Computed values

formula  space group  case  experimental value  functional  remark  result
CSi9  I-4, No. 82  +4.5% shear, axes [100] and [001]  -  Tersoff (force field)  -  E_strain 8.794 meV per atom; τ 3.592 GPa
NbRh  Pmma, No. 51  -  -  DFT (r2SCAN)  -  E_form -0.4 eV/atom
YIn2N3  P-3m1, No. 164  -  -  DFT (PBE)  -  effective mass of electrons 0.12 m₀
HfGe2N4  R3m  -  -  PET-MAD-S 1.6 (machine-learned potential)  -  cell volume per atom 11 Å3/atom
CuZr  Pm-3m  -  a = 3.262 Å (experimental value quoted from Pearson's handbook); CuZr (amorphous): density = 7.3 g/cm³ (metallic glass)  DFT (PBEsol)  -  cell parameter a 3.222 Å; ρ 7.682 g/cm³; average nearest-neighbor distance ⟨dNN⟩ 2.790 Å
SnPt3SSe7  P3m1, No. 156  +1.6% (0001) biaxial strain  -  PBE+D3(BJ)  -  strain perpendicular to the (0001) plane -2.556 %
Lu3AlO6  Pm  -  -  DFT (PBEsol)  -  mean radius of the first coordination shell around the lutetium site 2.189 Å
Li6O2ClBr  P4/mmm, No. 123  -  -  DFT (LDA)  doubtful  effective mass of electrons 0.40 m₀
Ba2ZrHfO6  P4/mmm, No. 123  at 8 GPa  -  DFT (PBE)  -  cell volume per atom 14 Å3/atom
MgBeSe2  P63mc, No. 186  -  -  DFT (PBE)  without LO-TO splitting  highest phonon wavenumber at q = 0 (without LO–TO splitting) 534 cm⁻¹
ordered W0.5Mo0.5S2  R3m, No. 160  +1.2% (0001) biaxial strain  -  DFT (LDA)  -  directionally averaged hole effective mass (harmonic mean) 0.585 m₀
ordered Cd0.5Hg0.5S  P3m1, No. 156  +1.5% (0001) biaxial strain, out-of-plane dimension fixed  -  Stillinger-Weber (force field)  -  softest optical mode frequency at q = 0 (negative if unstable) 73.75 cm⁻¹
TaNbN2  Ama2  +0.8% biaxial strain in the (100) plane  -  MACE-MPA-0 (machine-learned potential)  -  cell volume per atom 11 Å3/atom
CaNi5  P6/mmm, No. 191  -  -  SevenNet-l3i5 (machine-learned potential)  -  cell volume per atom 14 Å3/atom
W3HfS8  P-6m2, No. 187  in the unit cell of W3VS8  -  PBE+D3(BJ)  -  average nearest-neighbor distance ⟨dNN⟩ 2.421 Å; mean Hf-site bond distance (CN = 6) 2.472 Å
YTaO4  P21, No. 4  -  YTaO4 (P2/c): volume = 12.21 Å³/atom (diffraction)  DFT (PBE)  -  cell volume per atom 12 Å3/atom
ZrSi4C5  I-4  -  -  GFN1-xTB (tight binding)  doubtful  directionally averaged hole effective mass (harmonic mean) 4.514 m₀
Al6PAs5  P3m1, No. 156  -  -  HSE06@PBE  -  computed lowest direct bandgap 2.917 eV
NaLaRu2O6  I-42m, No. 121  -0.8% (001) biaxial strain  -  DFT (PBE)  doubtful  electronic density of states near the Fermi level (within about 0.2 eV) 0.399 states/eV per atom; spin polarisation of the electronic states near the Fermi level -51.42 %
SnFeGe  Ima2, No. 46  nonmagnetic calculation  -  DFT (PBE)  -  cell parameter a 5.243 Å; unit-cell edge length b 6.134 Å; lattice parameter c 6.110 Å; ρ 8.355 g/cm³; average nearest-neighbor distance ⟨dNN⟩ 2.612 Å
4H-SiC  -  +0.5% (10-10) biaxial strain  -  DFT (PBEsol)  -  E_strain 0.851 meV per atom; mean in-plane normal stress in the tension-positive convention 2.701 GPa
MgPbHfTiO6  F-43m, No. 216  -  -  PBEsol+U  doubtful  directionally averaged hole effective mass (harmonic mean) 1.596 m₀
Sc2CoFeO6  R3  -  -  DFT (PBE)  -  cell volume per atom 10 Å3/atom
In3GaAsSb3  Pmm2, No. 25  +5.4% shear, axes [100] and [010]  -  DFT (r2SCAN)  -  E_strain 4.850 meV per atom; τ 0.932 GPa
Cd4S2SeTe  -  two-dimensional crystal  -  hybrid DFT (HSE06)  doubtful: the step to a band edge, which was taken from another method's bands, may not hold here  computed band gap 0.0 eV
BN  P-6m2, No. 187  -  -  r2SCAN+rVV10  -  softest optical mode frequency at q = 0 (negative if unstable) 56.90 cm⁻¹
KLaHf2O6  Fm-3m, No. 225  in the unit cell of KLaTi2O6  -  DFT (PBEsol)  -  softest optical mode frequency at q = 0 (negative if unstable) -306.2 cm⁻¹; mean high-frequency relative permittivity 4.915; directionally averaged long-wavelength refractive index 2.217; birefringence Δn (ne − no) 0.000
cubic perovskite KMnF3  -  +2% (001) biaxial strain, out-of-plane dimension fixed  -  DFT (PBEsol)  -  average nearest-neighbor distance ⟨dNN⟩ 2.287 Å; minimum distance from K to its nearest neighbors 2.987 Å; maximum first-shell K–neighbour separation r_max 3.017 Å
TiPdGe  P-62m, No. 189  -  -  DFT (LDA)  -  E_form -0.8 eV/atom
ordered Hg0.8Zn0.2Te  Imm2, No. 44  -  -  MACE-MPA-0+D3(BJ) (machine-learned potential)  -  E_form -0.1 eV/atom
Mn3NiZn4  Cmmm, No. 65  -  -  SevenNet-l3i5 (machine-learned potential)  -  Voigt–Reuss–Hill shear modulus 42.62 GPa; E_VRH 114.8 GPa; Poisson's ratio from the Hill-averaged bulk and shear moduli 0.346; longitudinal acoustic velocity (polycrystalline average) 4.878 km/s; S-wave velocity of the polycrystalline material 2.365 km/s; θD^el 334.7 K
eta-Cu2In  -  in the unit cell of Ni2In  -  DFT (PBE)  -  average nearest-neighbor distance ⟨dNN⟩ 2.539 Å; mean radius of the first coordination shell around the copper site 2.750 Å